Task: estimate the SevenNet-0 (machine-learned potential) result for trigonal barium disilicide [P-3m1, trigonal] (remark: doubtful: it relaxed to a cell whose proportions differ from the given one's by over 8%).
Answer: mean atomic volume 26 Å3/atom
Experiment gives it a volume of 25.20 Å³/atom (diffraction).

Q: What does GAM give for Fr2AgBiBr6 [Fm-3m]?
A: The orientationally averaged effective hole mass (harmonic average) is 0.455 m₀.